Simulation summary

crystal & space group & theory & remark & result & observed \\
\hline
Ba₃SrTa₂O₉ & P3̄m1 & PBEsol & - & density 7.205 g/cm³; mean distance to the nearest neighbour 2.180 Å; lattice constant a 5.942 Å; lattice constant c 7.578 Å; mean distance from Ta to its 6 nearest neighbours 2.013 Å & a = 5.95, c = 7.47 Å (powder) \\
VMoN2 & P-3m1 & PBEsol & - & lattice constant a 2.782 Å; lattice constant c 5.443 Å & - \\
BaSnGe2 & Cmcm & LDA & doubtful & density of states at the Fermi level 0.348 states/eV per atom & - \\
SiO₂ & C2 & LDA & - & calculated widest gap near the Fermi level 5.564 eV; calculated gap between filled and empty levels 5.564 eV & SiO2 (quartz, P3121): band gap = 9.0 eV (approximate) \\